First-principles data

Calculations on PtNiGeSi (space group Pmc2_1) (shear strain of +2.25% between the [001] and [100] directions) with GGA-PBEsol yield an avg. NN distance rNN of 2.336 angstrom, a shortest Pt–neighbor distance in the first coordination shell of 2.357 angstrom and a largest Pt–ligand distance in the first coordination shell of 2.853 angstrom.

With PBEsol+D3(BJ), we obtain for SiO2 (space group P6_322) (P = 4 GPa) a lowest zone-center optical phonon frequency (negative if imaginary) of -94.82 1/cm.

With GGA-PBEsol, we obtain for Mg2CdAsP (space group Pmm2) (under uniaxial strain of -1.2% in the [010] direction) a largest As–ligand distance in the first coordination shell of 2.774 angstrom and an average strain perpendicular to the loading direction of 0.311 %.

Calculations on face-centered cubic Pd with GGA-PBE yield a cell volume per atom of 15.3 Å3/atom. In experiments on it, the volume is 14.75 Å³/atom (diffraction).

With GGA-PBE, we obtain for CsCaBr2I (space group Pmma) a compression modulus of 18 GPa.

Calculations on MoGeSi (space group Cmcm) (+2% biaxial strain in the (010) plane, other dimensions held) with r2SCAN+rVV10 (remark: doubtful) yield an electronic density of states near the Fermi level (within about 0.2 eV) of 0.095 states/eV per atom.

Calculations on 1T-PtSe2 (space group P-3m1) (P = 1.5 GPa) with PBE+D3(BJ) yield a change in cell volume of -2.158 %.

With LDA, we obtain for half-Heusler TiCoAs (shear strain of +4.5% between the [001] and [110] directions) a computed direct gap Eg,dir of 1.960 eV.